Calculated properties

## L10 FeNi
r2SCAN meta-GGA results
DOS within ~0.2 eV of EF: 0.572 states/eV per atom
average Fermi velocity: 5.239 10⁵ m/s
spin polarization near EF: -50.93 %
max. atomic spin moment ms: 2.841 Bohr magnetons
measured: FeNi (alloy, Fm-3m): ordered moment 2.6 μB (for Fe, neutron diffuse scattering)

## Ni₃Cu(110) (space group P4/mmm, no. 123), d_slab = 5.2 Å
r2SCAN meta-GGA results
DOS within ~0.2 eV of EF: 1.147 states/eV per atom
spin polarization near EF: -72.88 %
max. atomic spin moment ms: 0.862 Bohr magnetons

## ZrTaCSn (space group P-3m1)
DFT (PBEsol) results
DOS within ~0.2 eV of EF: 0.390 states/eV per atom
Voigt–Reuss–Hill shear modulus: 88.97 GPa
E_Hill: 224.8 GPa
stiffness matrix element C11: 250.3 GPa
stiffness matrix element C12: 79.35 GPa
stiffness matrix element C13: 127.5 GPa

## Ta₄SiSe₈(001) (space group F4̄3m, no. 216), d_slab = 15.5 Å
rVV10 results
DOS within ~0.2 eV of EF: 0.351 states/eV per atom

## Pt₃SeTe₅(101̄0) (space group P31m, no. 157), d_slab = 6.0 Å
SG4 results
DOS within ~0.2 eV of EF: 0.664 states/eV per atom

## lithium-intercalated graphite (LiC₆), (101̄0) slab, d_slab = 3.7 Å
r2SCAN meta-GGA results
DOS within ~0.2 eV of EF: 0.169 states/eV per atom

## V₆Mo (space group R3̄, no. 148)
r2SCAN meta-GGA results
DOS within ~0.2 eV of EF: 1.382 states/eV per atom

## HgSbP (space group P3m1)
r2SCAN meta-GGA results
remark: doubtful: it relaxed to a cell whose proportions differ from the given one's by over 8%
DOS within ~0.2 eV of EF: 0.251 states/eV per atom
average Fermi velocity: 8.263 10⁵ m/s

## Ir₈Cu(100) (space group I4/mmm, no. 139), d_slab = 16.2 Å
BEEF-vdW results
DOS within ~0.2 eV of EF: 1.320 states/eV per atom

## AgSn4Sb5 (space group I4/mmm), (100) surface, 8.5 Å film
DFT (PBEsol) results
remark: doubtful: this method may have relaxed the cell to another structure than the given one
DOS within ~0.2 eV of EF: 0.397 states/eV per atom

## TiCuGeSi(100) (space group P4/nmm, no. 129), d_slab = 10.8 Å
r2SCAN meta-GGA results
DOS within ~0.2 eV of EF: 0.605 states/eV per atom

## LuSn₂, thin film exposing the (001) face, ca. 8 Å thick, outermost lutetium exchanged for scandium
HSE12s results
DOS within ~0.2 eV of EF: 0.440 states/eV per atom